Calculated properties

r²SCAN+rVV10 run on famatinite Cu3SbS4 [I-42m] finished: computed energy gap = 0.00 eV [measured: band gap = 0.74 eV (famatinite, 298 K)]
GGA-PBE run on Lu7Ir2Te2 [Imm2] finished: formation energy from the elements = -0.89 eV/atom
r²SCAN run on NdO(OH) [P21] finished: formation energy from the elements = -2.75 eV/atom
r²SCAN run on Mn₂RuPt [I4/mmm] finished: magnetization M = 0.00 μ_B/atom
r²SCAN run on NiP₃O₉ [P1] finished: magnetization M = 0.08 μ_B/atom
DD-RSH-CAM with spin-orbit coupling run on TlInCl₂ [Fm-3m] finished: computed difference between the lowest direct and fundamental band gaps (E_dir − E_g) in DD-RSH-CAM = 0.03 eV
HSE run on LiAlC [Pnma] finished: magnetization M = 0.00 μ_B/atom
r²SCAN+U run on Na₂LiFeF₆ [P2₁/c] finished: density ρ = 3.33 g cm⁻³
r²SCAN run on KVBr2F [Pnma] finished: magnetization M = 0.00 μ_B/atom
r²SCAN run on Fe₃As [P6₃/mmc] finished: formation energy from the elements = -0.02 eV/atom
r²SCAN+rVV10 run on Sr₂Cu₃O₄Cl₂ [I4/mmm] finished: bulk modulus = 67 GPa
r²SCAN run on LaLuSc₂O₆ [Pmc2₁] finished: density ρ = 6.58 g cm⁻³, decomposition energy (negative if stable) = 41 meV atom⁻¹, cohesive energy (E_coh) = 7.14 eV/atom
diffusion Monte Carlo on cohesion (with LDA's fixed nodes) run on yttrium orthoscandate [R3c] finished: E_coh (DMC) = 7.23 eV/atom
r²SCAN run on TiFeB4 [P6/mmm] finished: site magnetic moment (max.) = 2.17 μ_B, μ_0M = 0.49 T, unsigned degree of spin polarisation at E_F = 77 %, E(lowest non-FM order) − E(FM) = 51 meV per magnetic atom
HSE06+D3 run on TlSn₂I₅ [I4/mcm] finished: average volume per atom = 34.6 Å^3/atom
an optimally tuned hybrid (PBE-based, with a spin-orbit correction) run on β-lithium metagallate finished: computed E_g^dir − E_g (optimally tuned hybrid) = 0.00 eV
r²SCANh run on Co₂RhCl₆ [Pnnm] finished: band gap calculated with the r2SCANh hybrid functional = 1.41 eV
r²SCAN+U run on LiCoP₂O₇ [P1] finished: density ρ = 3.49 g cm⁻³, decomposition energy (negative if stable) = 9 meV atom⁻¹
r²SCAN run on trirutile Cr₂TeO₆ finished: density ρ = 5.81 g cm⁻³, decomposition energy (negative if stable) = -77 meV atom⁻¹, cohesive energy (E_coh) = 4.81 eV/atom
r²SCAN run on LaIr₃Be₂ [P6/mmm] finished: density ρ = 13.49 g cm⁻³, decomposition energy (negative if stable) = -1 meV atom⁻¹, cohesive energy (E_coh) = 6.18 eV/atom, N(E_F) = 0.49 per eV per atom
r²SCAN run on KHg₂TaF₆ [Fm-3m] finished: magnetization M = 0.00 μ_B/atom
r²SCAN+U run on KFeSiO₄ [I-4] finished: density ρ = 2.70 g cm⁻³
r²SCAN run on Th₇Rh₃ [P6₃mc] finished: average volume per atom = 27.3 Å^3/atom [measured: volume = 27.40 Å³/atom (diffraction)]
r²SCAN run on LuNi [Pnma] finished: density ρ = 10.53 g cm⁻³, decomposition energy (negative if stable) = -50 meV atom⁻¹, cohesive energy (E_coh) = 4.94 eV/atom, N(E_F) = 0.58 per eV per atom
GGA-PBE run on LiAlB₈ [Cmmm] finished: average volume per atom = 9.7 Å^3/atom
optB86b-vdW run on KSrAs [P6₃/mmc] finished: computed energy gap = 0.64 eV
r²SCAN run on NaLuSi2O6 [C2/c] finished: magnetization M = 0.00 μ_B/atom
r²SCAN run on AgCuF₄ [P-1] finished: formation energy from the elements = -1.57 eV/atom
r²SCAN run on BaNiNpN₃ [Cmcm] finished: magnetization M = 0.00 μ_B/atom
r²SCAN+rVV10 run on KBaAs [P6₃/mmc] finished: computed E_g^dir = 1.09 eV
r²SCAN run on LuSbO₃ [Pnma] finished: density ρ = 8.11 g cm⁻³, decomposition energy (negative if stable) = 146 meV atom⁻¹, cohesive energy (E_coh) = 5.61 eV/atom
r²SCAN run on Tl₃TaS₄ [P-43n], spin-unpolarized finished: computed E_g^dir = 1.74 eV [measured: Tl3TaS4 (I-43m): band gap = 2.6 eV]